Calculated properties

1. marcasite-type iron diselenide: PBEsol bulk modulus 139 GPa; vs measured: bulk modulus = 114.1 GPa (marcasite type (ferroselite), single crystal, 298 K, third-order Birch-Murnaghan fit, pressure derivative fixed at 4.6, X-ray diffraction under pressure)
2. Hf1 Mo1 N4 Zr2 [C2/m, no. 12]: PET-OMat-S (machine-learned potential) volume 11.5 Å³/atom
3. Co1 Si1 V1 [F-43m, no. 216], +1% (001) biaxial strain: r²SCAN lowest optical phonon at the zone centre (negative if imaginary) 295.3 cm⁻¹
4. ordered Ge0.375Si0.625 [P3m1, no. 156], sheared by +5.4% between the [1-100] and [11-20] axes: PBE energy relative to the unstrained cell 11.32 meV/atom, shear stress 3.052 GPa
5. ordered GaP0.2As0.8 [R3m, no. 160], (0001) in-plane biaxial strain of +1.5%, no out-of-plane cell relaxation: PBEsol hole mass (harmonic mean over directions) 0.081 m_e, energy relative to the unstrained cell 5.075 meV/atom, mean in-plane stress, positive in tension 2.538 GPa
6. indium orthovanadate [I4_1/a, no. 88]: HSE06 theoretical smallest direct gap 3.233 eV
7. ditantalum pentoxide [Pmmn, no. 59], +0.75% (001) biaxial strain: HSE06 theoretical band gap 3.63 eV; vs measured: unstrained Ta2O5 (phase not stated): band gap = 3.9 eV
8. ordered Ta0.5Nb0.5Ru [P4/mmm, no. 123], +2.25% (001) biaxial strain: PBEsol (remark: doubtful) energy relative to the unstrained cell 15.06 meV/atom
9. GaSc4Al2N7 [I4mm], +0.75% biaxial strain in the (110) plane: PBE mean electron mass 0.24 m_e
10. Al8 Cu4 Y1 [I4/mmm, no. 139], +3% [110] uniaxial strain: PBE lattice constant a 8.935 Å, lattice constant c 5.122 Å, density 4.543 g/cm³, mean distance to the nearest neighbour 2.646 Å, shortest distance from Al to its first shell of neighbours 2.576 Å, longest distance from Al to its first shell of neighbours 3.205 Å; vs measured: unstrained Al8 Cu4 Y1 (CeMn4Al8 type, I4/mmm): a = 8.72, c = 5.16 Å
11. calcite-type gallium orthoborate [R-3c, no. 167]: PBEsol volume 8.6 Å³/atom; vs measured: volume = 8.53 Å³/atom (100 K, diffraction)
12. MgNi2O4 [Fddd]: SCAN (remark: not the ground state) theoretical band gap 0.00 eV